GaB2AsSb2 in P3m1, #156 by PET-OMat-S (machine-learned potential) -> bulk modulus 74 GPa
Tl4MnInF9 in Pmc21 by DFT (r2SCAN) -> largest spin moment on one atom 4.610 μB
MoN in P63mc, #186 by DFT (PBEsol) -> elastic constant C33 629.4 GPa, elastic constant C44 37.95 GPa, Poisson's ratio (Hill average) 0.403, longitudinal speed of sound in a polycrystal 6.727 km/s, transverse speed of sound in a polycrystal 2.717 km/s, elastic Debye temperature 405.2 K
MnZnO2 in P3m1, #156, -0.8% uniaxial strain along [1-100] by DFT (PBEsol) (remark: not the ground state) -> lattice constant a 3.282 Å, lattice constant c 10.66 Å, density 5.059 g/cm³, mean distance to the nearest neighbour 2.003 Å, shortest distance from O to its first shell of neighbours 1.982 Å, longest distance from O to its first shell of neighbours 2.044 Å
ZnIn2Te4 in I-4, at 3 GPa by PET-OMat-S (machine-learned potential) -> volume 31.9 Å³ per atom
MgCd2Cu2HgO6 in Cm by DFT (PBEsol) -> volume 13.7 Å³ per atom
ZrRu2Nb2N5 in Imm2, #44, at 10 GPa by DFT (PBE) -> longest distance from N to its first shell of neighbours 2.287 Å, change in volume -3.124 %
ordered Zr0.25Ti0.75O2 in Cm, #8, +2.4% biaxial strain in the (100) plane, other dimensions held by rigid-ion Morse (force field) -> energy relative to the unstrained cell 16.80 meV/atom, mean in-plane stress, positive in tension 8.137 GPa
Cs3ClBr2 in P-6m2, #187 by PET-MAD-S 1.6 (machine-learned potential) (remark: without LO-TO splitting) -> top optical phonon 129 cm⁻¹
La2OSe2 in Pnma, #62 by hybrid DFT (HSE06) -> computed smallest direct gap 2.526 eV
beta-MoB in Cmcm, #63, at 10 GPa by DFT (PBEsol) -> density of states within about 0.2 eV of the Fermi level 0.436 states/eV per atom, mean Fermi velocity 5.891 10⁵ m/s
bcc Ta, at 1.5 GPa by PET-OMat-S (machine-learned potential) -> volume 18.1 Å³ per atom [observed: Ta (Im-3m) at ambient pressure: volume = 18.01 Å³/atom (diffraction)]